Simulation summary

zirconium niobium oxide (ZrNbO$_{4}$) (space group P$\bar{4}$m2, No. 115); DFT (r2SCAN); cell length a 3.575 angstrom; cell parameter along the c axis 5.129 angstrom
magnesium germanium nitride (space group P3m1, No. 156), biaxially strained by +1.6% in the ordered crystal's own (0001) plane; DFT-PBEsol; cell length a 3.260 angstrom; cell parameter along the c axis 5.326 angstrom
tungsten molybdenum chromium nitride (W$_{2}$MoCrN$_{4}$) (space group P$\bar{3}$m1, No. 164), O atom occupying a N lattice site (O$_\text{N}$) (next to 3 Cr and 3 W), 1/16 substitution; DFT-PBEsol (remark: doubtful); cell length a 2.823 angstrom; cell parameter along the c axis 11.08 angstrom; mean distance between the dopant and its 6 nearest neighbours 2.190 angstrom; change in cell volume per atom 0.469 %
GaAl5P4Sb2 (space group Cm), Mg substituting for Al (site 3 of 5), 20% Mg; DFT (r2SCAN); cell length a 21.58 angstrom; b-axis length 3.835 angstrom; cell parameter along the c axis 6.798 angstrom; mean distance between the dopant and its 4 nearest neighbours 2.656 angstrom; change in cell volume per atom 1.064 %
ordered WGe$_{0.5}$Si$_{0.5}$O$_{4}$ (space group Cmmm, No. 65); DFT-PBEsol; cell length a 6.415 angstrom; b-axis length 6.625 angstrom; cell parameter along the c axis 5.575 angstrom
scandium chromium carbide (ScCrC$_{2}$) (space group P6$_{3}$/mmc, No. 194), N atom occupying a C lattice site (N$_\text{C}$), 1/16 substitution; DFT-PBEsol; cell length a 3.218 angstrom; cell parameter along the c axis 8.940 angstrom; ⟨d$_{NN}$⟩ at the dopant site 1.508 angstrom; change in cell volume per atom -0.308 %
rock-salt CsBr (space group Fm-3m); DFT-PBEsol; cell length a 7.201 angstrom [measured: a = 7.23 Å (β, rock-salt)]
Li-Pt-Ga compound LiPtGa$_{2}$ (space group Fm$\bar{3}$m, No. 225), Zn atom occupying a Ga lattice site (Zn$_\text{Ga}$), 1/16 substitution; DFT-PBEsol; cell length a 6.098 angstrom; mean distance between the dopant and its 8 nearest neighbours 2.639 angstrom; change in cell volume per atom -0.004 %
laffittite (AgHgAsS$_{3}$); DFT-PBEsol; cell length a 6.661 angstrom; b-axis length 11.20 angstrom; cell parameter along the c axis 7.620 angstrom; conventional unit cell angle β 115.2 degrees [measured: a = 6.643, c = 7.732 Å (X-ray diffraction, on the paper's own axes)]
tetragonal bismuth(III) oxyiodide (space group P4/nmm, No. 129), Pb atom occupying a Bi lattice site (Pb$_\text{Bi}$), 1/8 substitution; rev-vdW-DF2; cell length a 4.009 angstrom; cell parameter along the c axis 9.434 angstrom; mean distance between the dopant and its 4 nearest neighbours 2.528 angstrom; change in cell volume per atom 2.203 %
TiWCS (space group P-6m2); DFT-PBEsol; cell length a 3.167 angstrom; cell parameter along the c axis 11.36 angstrom
molybdenum(IV) telluride, 2D slab; DFT-PBE; cell length a 3.545 angstrom; average nearest-neighbor distance 2.730 angstrom; thickness excluding van der Waals radii 3.612 angstrom; mean separation ⟨d⟩ between tellurium and its 3 closest neighbors 2.730 angstrom
lanthanum tantalum oxide (LaTa$_{3}$O$_{9}$) (space group C2/m, No. 12); DFT-PBEsol; cell length a 16.64 angstrom; b-axis length 5.540 angstrom; cell parameter along the c axis 9.670 angstrom; conventional unit cell angle β 125.0 degrees
CdZnSSe (space group P3m1), P substituting for Se (next to 3 Cd and 1 Zn), 1 in 8; DFT-PBE; cell length a 4.081 angstrom; cell parameter along the c axis 13.63 angstrom; mean distance between the dopant and its 4 nearest neighbours 2.463 angstrom; change in cell volume per atom -1.044 %
SnGe2N4 (space group Cc); DFT (r2SCAN); cell length a 6.947 angstrom; b-axis length 10.07 angstrom; cell parameter along the c axis 6.069 angstrom; conventional unit cell angle β 124.4 degrees
MnZn4Se5 (space group Cm), In substituting for Zn (site 1 of 4), 1 in 12; DFT (r2SCAN); cell length a 7.032 angstrom; b-axis length 4.060 angstrom; cell parameter along the c axis 16.90 angstrom; mean distance between the dopant and its 4 nearest neighbours 2.724 angstrom; change in cell volume per atom 2.567 %
SiC$_{7}$ (space group P$\bar{4}$3m, No. 215), P atom occupying a C lattice site (P$_\text{C}$) (next to 3 C and 1 Si), 1/28 substitution; DFT-PBE; cell length a 3.863 angstrom; mean distance between the dopant and its 4 nearest neighbours 1.867 angstrom; change in cell volume per atom 4.249 %
ScInAlN3 (space group P3m1); DFT-PBEsol; cell length a 3.120 angstrom; cell parameter along the c axis 7.601 angstrom; volumetric mass density 5.928 g/cm3; average nearest-neighbor distance 2.170 angstrom; min. internuclear distance 2.110 angstrom
InVO3 (space group R32), F substituting for O (2-fold site), 4.17% F; DFT-PBE; cell length a 5.384 angstrom; cell parameter along the c axis 14.08 angstrom; mean distance between the dopant and its 2 nearest neighbours 2.136 angstrom; change in cell volume per atom 1.067 %
scandium calcium tin oxide (Sc$_{2}$CaSnO$_{6}$) (space group R3, No. 146); DFT-PBE; cell length a 5.499 angstrom; cell parameter along the c axis 14.68 angstrom
BN, sheet; DFT-PBE; cell length a 2.511 angstrom; thickness excluding van der Waals radii 0.000 angstrom
CsCuCl2Br (space group Cmcm); DFT-PBEsol; cell length a 7.229 angstrom; b-axis length 12.42 angstrom; cell parameter along the c axis 6.004 angstrom; volumetric mass density 4.278 g/cm3; average nearest-neighbor distance 2.665 angstrom; min. internuclear distance 2.382 angstrom
wurtzite zinc monoxide (space group P6$_{3}$mc, No. 186), Ga atom occupying a Zn lattice site (Ga$_\text{Zn}$), doped with 25% gallium; DFT-PBE; cell length a 3.326 angstrom; cell parameter along the c axis 5.359 angstrom; mean distance between the dopant and its 4 nearest neighbours 2.003 angstrom; change in cell volume per atom 3.406 %
Ti-Nb-Ru-Al compound TiNb$_{3}$Ru$_{6}$Al$_{2}$ (space group P$\bar{3}$m1, No. 164); DFT-PBEsol; cell length a 4.337 angstrom; cell parameter along the c axis 10.67 angstrom; volumetric mass density 9.432 g/cm3; average nearest-neighbor distance 2.646 angstrom; min. internuclear distance 2.636 angstrom